* Fe (P6_3/mmc): r²SCAN net magnetization 2.83 Bohr magnetons per atom; vs measured: Fe (Im-3m): saturation moment per atom 2.22 μB (magnetization)
* Pd3Ru2Sb5 (I4/mmm): r2SCAN+rVV10 net magnetization 0.00 Bohr magnetons per atom
* BeH6Rb2Sr (P-1): r²SCAN net magnetization 0.00 Bohr magnetons per atom
* BaCr2Te4 (C2/m): r²SCAN (remark: the magnetic order is undecided) net magnetization 0.86 Bohr magnetons per atom
* Ag2CuPS4 (I-4): r²SCAN net magnetization 0.00 Bohr magnetons per atom
* CoTcTh (Imma): r²SCAN net magnetization 0.00 Bohr magnetons per atom
* CuGaP (Imm2): r2SCAN+rVV10 net magnetization 0.00 Bohr magnetons per atom
* As2Au2BaSr (Pnnm): r²SCAN net magnetization 0.00 Bohr magnetons per atom
* Al5La4O18OsSr2 (P-3): HSE06 net magnetization 0.00 Bohr magnetons per atom
* Si2CO2 (C2): r2SCAN+rVV10 net magnetization 0.00 Bohr magnetons per atom
* Ir2O6W (P4_2/mnm): HSE06 net magnetization 0.00 Bohr magnetons per atom
* Mg5STe4 (I-4): r2SCAN+rVV10 net magnetization 0.00 Bohr magnetons per atom
* BiCuTiO4 (Cmme): r2SCAN+rVV10 net magnetization 0.00 Bohr magnetons per atom
* Ba5C2F2 (Cm): r²SCAN (remark: the magnetic order is undecided) net magnetization 0.03 Bohr magnetons per atom
* C2F5N2Sb (Cmcm): HSE06+D3 net magnetization 0.00 Bohr magnetons per atom
* Ba2Co2O5 (P21): r2SCANh net magnetization 0.00 Bohr magnetons per atom
* CuP2ScZn (P3m1): r²SCAN net magnetization 0.00 Bohr magnetons per atom
* BaSi2Zr4 (Aea2): r²SCAN net magnetization 0.00 Bohr magnetons per atom
* S4TiW (P2_1/m): r2SCAN+rVV10 net magnetization 0.00 Bohr magnetons per atom
* Hf9Zn7 (Pm-3m): r²SCAN net magnetization 0.00 Bohr magnetons per atom
* LiScP (P-62m): r²SCAN net magnetization 0.27 Bohr magnetons per atom
* MnFe2 (Fd-3m): r²SCAN net magnetization 1.59 Bohr magnetons per atom
* CdHfLi2MgO5 (Cm): r²SCAN net magnetization 0.00 Bohr magnetons per atom
* Fe3Ni8 (C2/m): r²SCAN net magnetization 1.31 Bohr magnetons per atom